Experiment gives the (110) surface of AlSb (F-43m) an electron affinity of 3.6 eV ((110) face, photoelectric threshold minus the band gap). According to vdW-DF-C09, the (110) facet of aluminium antimonide in No. 216 (film thickness 8.7 Å) has an E_vac − E_CBM of 3.99 eV.
According to EAM (force field), the (100) surface of Ni3Fe in I4/mmm (3.5 Å film) has a surface energy of 1.82 J m-2.
At the DFT (PBE) level, the (111) facet of fcc cobalt metal (film thickness 12.0 Å) shows a total magnetic moment per atom of 1.65 μB per atom.
According to PBE+rVV10L, the (101) facet of dinickel boride in No. 140 (film thickness 8.1 Å) (remark: doubtful: it includes the strain energy of another functional's geometry) has a surface energy of 2.64 J m-2.